DFT results

| Crystal | Space group | Case | Functional | Remark | Result | observed |
|---|---|---|---|---|---|---|
| K2Rb2SeSO6 | P3m1 | - | PBEsol | doubtful: the cell and its end members may not have kept one structure | formation energy referenced to the P3m1 phases of K4SeSO6 and Rb4SeSO6 -3.399 meV atom⁻¹ | - |
| trigonal Sn2TiS3Se3 | P3m1 | P = 0.5 GPa | LDA | doubtful: the gap is so narrow that the bands may be crossed or inverted | calculated band-gap energy 0.02 eV | - |
| cubic Pd2Al3Sn | Pn-3m | - | PBEsol | - | ΔHf -0.55 eV atom⁻¹ | - |
| hexagonal Zr2Al | P63/mmc | in the unit cell of Ti2Al | rev-vdW-DF2 | - | lowest zone-center optical phonon frequency (negative if imaginary) 108.6 cm-1 | - |
| rhombohedral NiCuAl2 | R3m | - | PET-OMat-S (machine-learned potential) | - | shear modulus (VRH average) 54.23 GPa; aggregate Young's modulus Y (VRH) 141.7 GPa; single-crystal elastic constant C11 175.3 GPa; single-crystal elastic constant C12 94.61 GPa; single-crystal elastic constant C13 73.65 GPa; single-crystal elastic constant C33 276.2 GPa | - |
| orthorhombic In4AsSb3 | Pmm2 | - | mBJ | - | calculated band-gap energy 0.18 eV | - |
| B11 TiAg | P4/nmm | - | PET-OMat-S (machine-learned potential) | - | ΔHf -0.06 eV atom⁻¹ | formation enthalpy = -3.199 kJ/mol (powder, direct synthesis calorimetry) |
| SrNiCu2 | R-3m | - | SCAN | - | ΔHf -0.05 eV atom⁻¹ | - |
| trigonal Cd3Zn3SeTe5 | P3m1 | P = 1 GPa | HSE06 | - | lowest zone-center optical phonon frequency (negative if imaginary) 20.70 cm-1 | - |
| orthorhombic Cd2HgZnS4 | Pmm2 | - | r2SCAN | - | atomic volume 23.9 Å3/atom | - |
| orthorhombic Mg2CdSc6Ga3 | Cmmm | - | LDA | doubtful: it includes the strain energy of another functional's geometry | ΔHf -0.42 eV atom⁻¹ | - |
| tetragonal Nb2Cu | I4/mcm | - | AM05 | - | atomic volume 15.8 Å3/atom | - |
| tetragonal Li2MgSiSe4 | I-4 | - | PBEsol | doubtful | directionally averaged hole effective mass (harmonic mean) 1.043 m_0 | - |
| cubic HfRuIrAl | F-43m | - | rev-vdW-DF2 | - | shear modulus (VRH average) 120.6 GPa; aggregate Young's modulus Y (VRH) 306.1 GPa; single-crystal elastic constant C11 386.9 GPa; single-crystal elastic constant C12 137.7 GPa; single-crystal elastic constant C44 118.0 GPa; Hill-averaged Poisson ratio 0.269 | - |
| orthorhombic GaB3Sb3As | Pmm2 | - | PBEsol | - | bulk elastic modulus 93 GPa | - |
| RuIn3 | P42/mnm | - | PET-OMat-S (machine-learned potential) | - | ΔHf -0.15 eV atom⁻¹ | - |